formula  space group  case  theory  remark  result  expt.
SbScTe  No. 129  lattice fixed to that of ScSbSe  DFT-r2SCAN  -  resistivity from phonons at 300 K (in the basal plane) 10.65 μΩ cm; resistivity from phonons at 300 K (along c) 82.93 μΩ cm; electron-phonon coupling constant λ 0.316; electrons' mean free path at 300 K 11.90 nm  -
Al3Co4La  No. 166  lattice fixed to that of LaPt4Al3  DFT-r2SCAN  -  density of states within about 0.2 eV of the Fermi level 1.092 states/eV per atom  -
Sc2InN3  P-3m1  +1% uniaxial strain along [0001]  DFT-PBEsol  -  energy relative to the unstrained cell 1.174 meV/atom; uniaxial stress, positive in tension 3.442 GPa  -
ZnCN2  I-42d  at 2 GPa  DFT-r2SCAN  -  volume 12.6 Å³ per atom  ZnCN2 (I-42d) at ambient pressure: volume 13.16 Å³/atom (293 K, diffraction)
GeTa2  No. 140  lattice fixed to that of Hf2Ge  DFT-PBEsol  -  density of states within about 0.2 eV of the Fermi level 0.688 states/eV per atom; Drude plasma energy (mean over directions) 3.335 eV; Drude plasma energy (in the basal plane) 2.965 eV; Drude plasma energy (along c) 3.973 eV; resistivity times mean free path, ρλ (mean over directions) 16.34 10⁻¹⁶ Ω m²; resistivity times mean free path, ρλ (in the basal plane) 19.07 10⁻¹⁶ Ω m²  -
Ag2GaInSe2Te2  No. 5  (001)-plane biaxial strain: +2%  PET-OMAD-S+D3(BJ) (machine-learned potential)  -  lowest optical phonon at the zone centre (negative if imaginary) 17.39 cm⁻¹  -
AsCdP  No. 24  -  DFT-HSE06  -  theoretical smallest direct gap 1.774 eV  -
lithium tetraselenophosphate  No. 31  -  GW (G0W0 from HSE06)  -  theoretical band gap 3.79 eV  -
BiMg4N6Sb  No. 8  -  DFT-r2SCAN  -  static dielectric constant 10.0  -
HfIr2Si2  No. 139  -  SCAN  doubtful: it includes the strain energy of another functional's geometry  formation energy -0.95 eV per atom  -
Hf3Se5Te3W  No. 156  -  rVV10  -  lowest optical phonon at the zone centre (negative if imaginary) 15.45 cm⁻¹  -
half-Heusler BiDyPd  -  -  PET-OMat-S (machine-learned potential)  not the ground state  lowest optical phonon at the zone centre (negative if imaginary) 112.7 cm⁻¹  -
AlNbTaTi  No. 216  -  HSE03  -  theoretical band gap 0.00 eV  -
rutile vanadium dioxide  No. 136  -  PBEsol+DMFT  -  largest lasting moment of a d shell in the paramagnet 0.647 μB; largest instantaneous moment of a d shell 1.572 μB; mass enhancement of the quasiparticles 2.012  -
HfN4Ti2Zr  No. 139  -  DFT-PBEsol  -  density of states within about 0.2 eV of the Fermi level 0.397 states/eV per atom; shear modulus (Hill average) 180.2 GPa; Young's modulus (Hill average) 445.4 GPa; elastic constant C11 613.9 GPa; elastic constant C12 112.7 GPa; elastic constant C13 113.1 GPa  -
Ba2CdO6W  No. 87  -  DFT-PBEsol  -  elastic constant C33 215.2 GPa; elastic constant C44 27.77 GPa; Poisson's ratio (Hill average) 0.357; longitudinal speed of sound in a polycrystal 4.936 km/s; transverse speed of sound in a polycrystal 2.325 km/s; elastic Debye temperature 320.0 K  -